First-principles data

Ti4S6TeSe in P1, lattice fixed to that of Mo4S6TeSe
functional: r²SCAN+D3(BJ)
density of states within about 0.4 eV of the Fermi level: 0.465 states/eV per atom

ZnSiO3 in R32, -1% biaxial strain in the (0001) plane
functional: DFT (r2SCAN)
remark: doubtful
hole mass (harmonic mean over directions): 1.286 m_e

LiAs3O8 in C2/m, +3% biaxial strain in the (001) plane, other dimensions held
functional: CHGNet 0.3.0 (machine-learned potential)
energy relative to the unstrained cell: 12.30 meV/atom
mean in-plane stress, positive in tension: 4.901 GPa

InGa6As6Sb in R3m, at 4 GPa
functional: SOGGA
calculated band gap: 0.00 eV

Ba5As2OSe in P4/mmm
functional: DFT (r2SCAN)
elastic constant C33: 75.18 GPa
elastic constant C44: 19.54 GPa
Poisson's ratio (Hill average): 0.256
longitudinal speed of sound in a polycrystal: 3.771 km/s
transverse speed of sound in a polycrystal: 2.161 km/s
elastic Debye temperature: 219.2 K

Zn2CdS3 in Cmc2_1
functional: DFT (r2SCAN)
remark: without LO-TO splitting
highest zone-center phonon: 328 cm-1

C10H8BCl2N2 in P-1, at a pressure of 4 GPa
functional: r²SCAN+D3(BJ)
volume: 9.2 Å³/atom
experiment: C10H8BCl2N2 (P-1) at ambient pressure: volume = 11.18 Å³/atom (100 K, diffraction)

FrK2NbO4 in I-42m, +1.5% shear strain between [110] and [001]
functional: hybrid DFT (HSE06)
electron effective mass: 0.51 m_e

Zr3NbAl2C2 in P3m1, (0001)-plane biaxial strain: -1%
functional: DFT (PBEsol)
density of states within about 0.2 eV of the Fermi level: 0.366 states/eV per atom
energy relative to the unstrained cell: 2.912 meV/atom
mean in-plane stress, positive in tension: -3.040 GPa

V3NiO8 in Cm
functional: DFT (PBEsol)
magnetic moment: 0.25 μB/atom

ordered Sc0.2Al0.8N in Immm, (001)-plane biaxial strain: -3.6%
functional: MACE-MPA-0 (machine-learned potential)
energy relative to the unstrained cell: 40.80 meV/atom
mean in-plane stress, positive in tension: -21.22 GPa

rhombohedral LaAlO3, [1-100]–[11-20] shear strain: +3.6%
functional: hybrid DFT (HSE06)
electron effective mass: 0.55 m_e

H4Hg2N2BrCl in Pmm2
functional: DFT (PBEsol)
electron effective mass: 0.55 m_e

TlLuTe2 in P6_3/mmc, lattice fixed to that of CsLuTe2
functional: hybrid DFT (HSE06)
mean distance to the nearest neighbour: 3.266 Å
mean distance from the Tl site to its 6 nearest neighbours: 3.738 Å

Mg3Cd3Se2Te4 in P3m1
functional: DFT (r2SCAN)
hole mass (harmonic mean over directions): 0.365 m_e
shear modulus (Hill average): 14.54 GPa
Young's modulus (Hill average): 39.09 GPa
elastic constant C11: 62.64 GPa
elastic constant C12: 34.04 GPa

Hf3FeIr2 in P4/mmm
functional: PBEsol+SOC
remark: doubtful
magnetic moment: 0.19 μB/atom